{"formula": "CoGe", "sg": "P6_3/mmc", "case": "started as P63/mmc", "xc": "r2SCAN", "average volume per atom [Å3/atom]": 13.4}
{"formula": "LiCe2OsO6", "sg": "P2_1/c", "xc": "PBEsol", "average volume per atom [Å3/atom]": 11.4}
{"formula": "AuScTe2", "sg": "I-42d", "xc": "HSE06", "average volume per atom [Å3/atom]": 33.2}
{"formula": "K2VCl3F", "sg": "Immm", "case": "spins ferromagnetic", "xc": "optB88-vdW", "average volume per atom [Å3/atom]": 22.9}
{"formula": "Hf2TaVGe2", "sg": "Immm", "xc": "r2SCAN", "average volume per atom [Å3/atom]": 17.2}
{"formula": "CsIO3", "sg": "R3m", "case": "-0.8% biaxial strain in the (0001) plane", "xc": "BLYP", "average volume per atom [Å3/atom]": 23.0, "experimental value": "unstrained CsIO3 (R3m): volume = 20.37 Å³/atom (296 K, diffraction)"}
{"formula": "FrRb2TaTe4", "sg": "I-42m", "xc": "PET-MAD-S 1.6 (machine-learned potential)", "average volume per atom [Å3/atom]": 45.9}
{"formula": "VFeIrNi", "sg": "Pmmm", "case": "-0.5% biaxial strain in the (001) plane", "xc": "r2SCAN", "remark": "doubtful", "average volume per atom [Å3/atom]": 12.4}
{"formula": "C12H12Cl4N2Pd", "sg": "P-1", "xc": "PET-OMat-S+D3(BJ) (machine-learned potential)", "average volume per atom [Å3/atom]": 11.4, "experimental value": "volume = 11.74 Å³/atom (193 K, diffraction)"}
{"formula": "CuAu6In2", "sg": "C2/m", "xc": "r2SCAN", "average volume per atom [Å3/atom]": 17.8}
{"formula": "L21 Cu2MnSn", "case": "spins parallel", "xc": "LDA", "average volume per atom [Å3/atom]": 13.8, "experimental value": "Cu2MnSn (Fm-3m): volume = 14.72 Å³/atom (diffraction)"}
{"formula": "MgIn2Se4", "sg": "P-42m", "xc": "r²SCAN+D3(BJ)", "average volume per atom [Å3/atom]": 28.0}